Computed values

1. Pt [Fm-3m], at 5 GPa: LDA volume 14 Å³/atom; vs observed: Pt (Fm-3m) at ambient pressure: volume 15.09 Å³/atom (diffraction)
2. InN2Ti [P4/nmm], 2 + 2 superlattice: GGA-PBE calculated energy band gap 0.0 eV
3. SbTa3 [Pm-3n]: rev-vdW-DF2 volume 18 Å³/atom; vs observed: volume 18.24 Å³/atom (diffraction)
4. ceria (CeO2): r²SCAN (remark: doubtful) CBM effective mass 3.43 m_0
5. CoNiW2 [Pmmm]: GGA-PBEsol (remark: without LO-TO splitting) maximum zone-center phonon frequency (no LO-TO splitting) 253 1/cm
6. NiB [Cmcm], -2.4% biaxial strain in the (100) plane, other dimensions held: r²SCAN DOS within ~0.2 eV of E_F 0.255 states/eV per atom, mean carrier speed at the Fermi energy 4.882 10⁵ m/s, direction-averaged ω_p 5.013 eV, product of resistivity and electron mean free path, averaged over directions 11.41 10⁻¹⁶ Ω m², ΔE vs. the undeformed cell 20.08 meV/atom, average in-plane stress (tensile positive) -18.04 GPa
7. GeNaZn [P4/nmm]: PET-OMat-S (machine-learned potential) volume 21 Å³/atom
8. Ti2HfC2N [I4mm]: GGA-PBEsol (remark: without LO-TO splitting) maximum zone-center phonon frequency (no LO-TO splitting) 688 1/cm
9. Ca3Ga3Sn2GeH3 [R3]: PET-OMAD-S (machine-learned potential) K_0 48 GPa
10. A15 GeV3: GGA-PBEsol DOS within ~0.2 eV of E_F 1.481 states/eV per atom
11. AgCo2Mo [P4/mmm]: GGA-PBEsol K_0 237 GPa
12. Mg2Sb2Sr [P-3m1]: PET-MAD-S 1.6 (machine-learned potential) κ_l,avg (300 K) 6.199 W/m-K, lattice thermal conductivity κ_⊥ (normal to c) at 300 K 6.205 W/m-K, κ_ph ∥ c at 300 K 6.188 W/m-K, average lattice thermal conductivity of the isotopically pure crystal at 300 K 6.283 W/m-K